First-principles data

Task: estimate the r²SCAN+rVV10 result for Ta2VSiC4 (P3m1).
Answer: theoretical band gap 0.0 eV

Q: What does LDA give for tetragonal Fe6GaTl (P4/mmm, No. 123) (-0.75% biaxial strain in the (001) plane)?
A: The theoretical band gap is 0.0 eV.

Task: estimate the MS-PBEl result for L12 CoPt3 (+1% uniaxial strain along [001], other dimensions held).
Answer: theoretical band gap 0.0 eV

Q: What does HSE06 give for tetragonal MnFe2PdPt2 (P4mm, No. 99) (remark: not the ground state; doubtful: the cell isn't fully relaxed)?
A: The theoretical band gap is 0.0 eV.

Task: estimate the B3LYP result for tetragonal Ag5FCl4 (I4/mmm, No. 139).
Answer: theoretical band gap 2.1 eV

When unstrained ZnP2 (P43212) is measured, the band gap is 2.1 eV (single crystal, indirect gap).
Q: What does PBEsol give for rhombohedral zinc diphosphide (R3m, No. 160) (+1% biaxial strain in the (11-20) plane, other dimensions held)?
A: The theoretical band gap is 0.0 eV.

Q: What does DD-r²SCANH give for C6Br4S4 (P21/c)?
A: The theoretical band gap is 3.1 eV.

Q: What does HSE06 give for trigonal PdAg2Cu3Sn6 (P3m1, No. 156) (+2% uniaxial strain along [0001])?
A: The theoretical band gap is 0.0 eV.

Q: What does HSE06 give for monoclinic PtCu2Al4 (C2/m, No. 12)?
A: The theoretical band gap is 0.0 eV.

Task: estimate the WC result for cubic AlYAg2 (Fm-3m, No. 225).
Answer: theoretical band gap 0.0 eV

Task: estimate the evGW@r²SCAN result for monoclinic AgGaSO (Pc, No. 7) (P1 order with 50% unlike pairs).
Answer: theoretical band gap 1.9 eV

Task: estimate the HSE06 result for orthorhombic Y3Pt4As4 (Immm, No. 71).
Answer: theoretical band gap 0.0 eV

Task: estimate the PBEsol+DMFT result for tetragonal CaRhCoP2 (I-4m2, No. 119).
Answer: theoretical band gap 0.0 eV

In experiments on ZnGeP2 (I-42d), the band gap is 2.2 eV (chalcopyrite, 0 K, direct).
Q: What does TASK give for chalcopyrite-type ZGP?
A: The theoretical band gap is 1.9 eV.

Task: estimate the HSE06 result for hexagonal AuPb (P6_3/mmc, No. 194).
Answer: theoretical band gap 0.0 eV

Q: What does B3LYP give for Sr3Pb3N2Bi2 (P-3m1) (at 1 GPa) (remark: doubtful)?
A: The theoretical band gap is 0.6 eV.

Task: estimate the rev-vdW-DF2 result for tetragonal YPt2Ge2 (P4/nmm, No. 129) (at 6 GPa).
Answer: theoretical band gap 0.0 eV

Task: estimate the HSEsol result for monoclinic IrCo2PdGa4 (C2, No. 5).
Answer: theoretical band gap 0.0 eV

Task: estimate the r²SCAN50 result for orthorhombic silver tetraiodozincate (Aem2, No. 39).
Answer: theoretical band gap 5.0 eV

Q: What does PBEsol give for Ta4RhAl (I422)?
A: The theoretical band gap is 0.0 eV.

Q: What does HSE06 give for tetragonal Ag2Li2TiS4 (I-42m, No. 121) (-2% uniaxial strain along [001])?
A: The theoretical band gap is 2.9 eV.

Task: estimate the revTPSS result for orthorhombic Ba2HfOS3 (Immm, No. 71) (+1% biaxial strain in the (001) plane, other dimensions held).
Answer: theoretical band gap 1.8 eV

Q: What does BLYP give for monoclinic ordered Ag4Al1.5Ga1.5 (Pm, No. 6) (Pm order with 67% unlike pairs)?
A: The theoretical band gap is 0.0 eV.

Task: estimate the PBEsol result for rhombohedral MgPb4S3Se2 (R3m, No. 160).
Answer: theoretical band gap 0.5 eV